DFT results

## Hf$_{2}$MnIn in P4/mmm
vdW-DF2 results
formation enthalpy: -0.13 eV/atom

## Ga$_{6}$S$_{2}$OSe$_{6}$ in Imm2
PBEsol results
remark: doubtful
harmonic mean of the directional hole effective masses: 0.558 m₀

## KTlCl$_{2}$ in R-3m
HSE06 results
C$_{33}$: 25.86 GPa
C$_{44}$: 12.03 GPa
Poisson's ratio ν$_{H}$ in the Hill approximation: 0.301
aggregate compressional wave velocity V$_{P}$: 2.724 km s⁻¹
isotropic aggregate V$_{S}$: 1.454 km s⁻¹
θ$_{D}$^el: 150.3 K

## H$_{3}$Se$_{2}$ in P1
r2SCAN+D3(BJ) results
formation enthalpy: 0.00 eV/atom

## Ba$_{3}$ZrTi$_{2}$O$_{9}$ in Amm2, at 12 gigapascals
GW (G₀W₀@r2SCAN) results
calculated lowest direct band-gap energy E$_{dir}$: 3.786 eV

## Ru$_{2}$Co$_{3}$PtAl$_{6}$ in P4/mmm
HSE06 results
remark: doubtful
formation enthalpy: -0.75 eV/atom

## Al$_{2}$SSe$_{2}$ in P-3m1
HSE06 results
calculated VBM–CBM gap: 1.21 eV

## BaTi$_{2}$O$_{5}$ in Pnma, uniaxial ε_[010] = +1.6%, ε$_{⊥}$ = 0
B1WC results
calculated VBM–CBM gap: 4.26 eV
experiment: unstrained BaTi2O5 (C2): band gap = 3.4 eV (single crystal, optical absorption edge)

## AgSc$_{4}$AlSe$_{8}$ in P-42m
PBEsol results
calculated lowest direct band-gap energy E$_{dir}$: 1.630 eV

## SrCu$_{3}$Ge$_{4}$O$_{12}$ in Im-3
PBEsol results
calculated VBM–CBM gap: 0.89 eV

## W$_{6}$PtRh in P4/mmm, at 1.5 gigapascals
MACE-MPA-0 (machine-learned potential) results
atomic volume: 15.5 A^3/atom

## Ag$_{2}$SiS$_{3}$ in P2$_{1}$/c, +2% equibiaxial strain in (001)
HSE06 results
calculated lowest direct band-gap energy E$_{dir}$: 2.735 eV

## RhSnTe in P2$_{1}$/c, at 0.5 gigapascals
HSE06 results
unit-cell edge length a: 6.668 angstrom
lattice parameter b: 6.596 angstrom
c: 6.758 angstrom
D$_{calc}$: 8.787 g cm⁻³
⟨d$_{NN}$⟩: 2.613 angstrom
minimum distance from Rh to its nearest neighbors: 2.593 angstrom

## SnGe3C in Imm2
r2SCAN results
unit-cell edge length a: 3.245 angstrom
lattice parameter b: 21.92 angstrom
c: 5.262 angstrom
D$_{calc}$: 6.186 g cm⁻³
⟨d$_{NN}$⟩: 2.272 angstrom

## hexagonal β-CuCNS, -1.6% [1-100] uniaxial strain
PBEsol results
average lateral strain: 0.504 %

## BaSr3Zr4O12 in Amm2
rigid-ion Morse (force field) results
atomic volume: 14.3 A^3/atom

## RbSeO$_{2}$F in P2$_{1}$/m, -0.8% equibiaxial strain in (001)
PBEsol results
atomic volume: 19.7 A^3/atom

## Co$_{3}$Ni in R-3m
OFR2 results
electronic density of states near the Fermi level (within about 0.2 eV): 1.024 states/eV per atom
average Fermi velocity: 3.160 10⁵ m/s
near-E$_{F}$ spin polarization: -71.41 %
maximum atom-resolved spin moment: 1.702 Bohr magnetons

## ordered SnSe$_{0.5}$Te$_{0.5}$, isolated sheet
LDA results
valence band maximum below the vacuum level: 4.08 eV

## BaAg$_{2}$ in Cmmm
MACE-MPA-0 (machine-learned potential) results
formation enthalpy: -0.30 eV/atom

## KAcCl4 in Imma
HSE06 results
atomic volume: 31.5 A^3/atom

## Pd$_{2}$Si in Fm-3m
r2SCAN results
formation enthalpy: -0.62 eV/atom
experiment: Pd2Si (P-62m): formation enthalpy = -240 kJ/mol (298 K)

## WGe$_{2}$ in I4/mmm
r2SCAN+SOC results
atomic volume: 15.1 A^3/atom

## Mn$_{2}$IrO$_{4}$ in P2/m
r2SCAN results
formation enthalpy: -1.36 eV/atom